DFT results

DFT (LDA) run on Ti3AuN [Pm-3m] finished: lowest optical phonon frequency at Γ (imaginary shown as negative) = 137.4 1/cm
DFT-PBEsol run on GaZn₂CuTe₄ [I4̄2m, tetragonal] finished: V/N = 27 Å^3/atom
DFT (LDA) run on LaIn2BiTe4 [P2/m], +3.6% biaxial strain in the (001) plane finished: lowest optical phonon frequency at Γ (imaginary shown as negative) = 13.67 1/cm
DFT-r2SCAN run on YInO₂ [P6₃/mmc, hexagonal] (remark: without LO-TO splitting) finished: highest optical phonon frequency at Γ = 568 1/cm
vdW-DF-cx run on CaAuSb [F4̄3m, cubic] finished: V/N = 26 Å^3/atom [expt.: CaAuSb (P63/mmc): volume = 23.85 Å³/atom (diffraction)]
DFT-r2SCAN run on Ga₆ZnSiN₈ [P4̄2m, tetragonal] finished: unit cell dimension a = 4.468 angstrom, cell length c = 8.913 angstrom, calculated density = 5.822 g/cm³, nearest-neighbor distance averaged over all atoms = 1.869 angstrom
r²SCAN+D4 run on InGaSe2 [Cc] (remark: doubtful) finished: average high-frequency dielectric constant = 9.445, static refractive index n(0) averaged over directions = 3.073
optB86b-vdW run on ScLaRb₂S₄ [P3̄m1, trigonal] (remark: doubtful) finished: harmonic mean of the directional hole effective masses = 2.091 m0
DFT-r2SCAN run on ZnPd₂Zr [I4/mmm, tetragonal] finished: (ρλ)_ab = 42.51 10⁻¹⁶ Ω m², ρλ product along [001] = 28.92 10⁻¹⁶ Ω m²
PET-OMat-S (machine-learned potential) run on WCoN₂ [P6₃mc, hexagonal] (remark: not the ground state) finished: bulk modulus K = 251 GPa
OFR2 run on Al₄HgCu [P4/mmm, tetragonal] finished: V/N = 18 Å^3/atom
DFT (LDA) run on Zn₂GaGe [R3m, rhombohedral] finished: calculated bandgap energy = 0.0 eV
DFT-PBEsol run on ordered PbSe₀.₅Te₀.₅ [P6̄m2, hexagonal] finished: formation enthalpy = -0.3 eV/atom
rev-vdW-DF2 run on Al₂Si₂AsP [Cm, monoclinic] (remark: doubtful: it includes the strain energy of another functional's geometry) finished: ΔE_mix vs. P3m1 AlSiP and P3m1 AlSiAs = 1.666 meV/atom
DFT-PBEsol run on PbSnIn₈ [C2/m, monoclinic], biaxial ε∥ = -1.6%, (010) plane finished: V/N = 26 Å^3/atom
DFT-PBEsol run on TlK₂RbBr₄ [P2/m, monoclinic], biaxial ε∥ = +1.2%, (001) plane finished: εs = 9
SevenNet-0+D3(BJ) (machine-learned potential) run on TiZr₃Mg₂O₁₀ [Cm, monoclinic] finished: formation enthalpy = -3.2 eV/atom
DFT-PBEsol run on Ni5GaAs [P4/mmm] finished: lowest optical phonon frequency at Γ (imaginary shown as negative) = 143.8 1/cm, phonon contribution to the basal-plane electrical resistivity at 300 K = 15.16 μΩ·cm, phonon-limited resistivity along the c axis at 300 K = 10.18 μΩ·cm, electron-phonon coupling constant λ = 0.077, mean free path of electrons at 300 K = 25.86 nm
vdW-DF3-opt1 run on InN [F-43m], +2.4% biaxial strain in the (001) plane, other dimensions held finished: strain-induced change in total energy = 14.10 meV/atom, mean in-plane stress (negative in compression) = 6.092 GPa
DFT (LDA) run on AlP [P42/mnm], -3% biaxial strain in the (100) plane finished: calculated bandgap energy = 1.6 eV [expt.: unstrained AlP (F-43m): band gap = 2.45 eV (300 K, indirect)]
SevenNet-l3i5 (machine-learned potential) run on Y₆O [P3̄1m, trigonal] finished: elastic constant C44 = 3.57 GPa, Poisson's ratio (Voigt–Reuss–Hill average) = 0.399, longitudinal sound velocity vl (polycrystalline) = 3.103 km/s, vt (polycrystal) = 1.271 km/s, Debye temperature derived from elastic moduli = 142.9 K
SCAN+rVV10 run on Ag2LaSi2 [P4/mmm] finished: calculated bandgap energy = 0.0 eV
DFT-HSE06 run on Mg₇S₂Se₃Te₂ [R3m, rhombohedral] finished: calculated minimum vertical band gap = 2.250 eV, harmonic mean of the directional hole effective masses = 0.497 m0
DFT-HSE06 run on AlGa₂InSb₄ [I4̄, tetragonal] finished: calculated minimum vertical band gap = 0.972 eV, harmonic mean of the directional hole effective masses = 0.117 m0
DFT-HSE06 run on AgAuTa [P4/nmm, tetragonal] finished: calculated bandgap energy = 0.0 eV
DFT-r2SCAN run on CuCaO₂ [P4/mmm, tetragonal], ε = +2% along [100], all other strain components zero finished: N(E) within ~0.2 eV of EF = 0.178 states/eV per atom, average Fermi velocity = 6.671 10⁵ m/s, strain-induced change in total energy = 4.486 meV/atom, uniaxial tensile stress (negative in compression) = 5.972 GPa
DFT-HSE06 run on ZnAgCaSi₂ [I4̄m2, tetragonal], biaxial ε∥ = +3%, (001) plane finished: N(E) within ~0.2 eV of EF = 0.167 states/eV per atom, mean in-plane stress (negative in compression) = 3.986 GPa
DFT-r2SCAN run on OsCsF₆ [R3̄m, rhombohedral] (remark: without LO-TO splitting) finished: highest optical phonon frequency at Γ = 677 1/cm
DFT-HSE06 run on YLuLi₂Se₄ [P2/m, monoclinic] finished: calculated bandgap energy = 2.5 eV
DFT-PBEsol run on ZrTi2N [C2/m] finished: V/N = 15 Å^3/atom
PBEsol+SOC run on SnCu₂GeO₆ [Pmm2, orthorhombic] (remark: not the ground state) finished: magnetization M = 0.2 μ_B/atom
PET-MAD-S 1.6 (machine-learned potential) run on wurtzite GaN [P6₃mc, hexagonal], biaxial ε∥ = +2%, (101̄0) plane (remark: without LO-TO splitting) finished: highest optical phonon frequency at Γ = 647 1/cm [expt.: unstrained GaN (P63mc): highest zone-centre phonon = 692 cm⁻¹ (300 K, inelastic x-ray scattering)]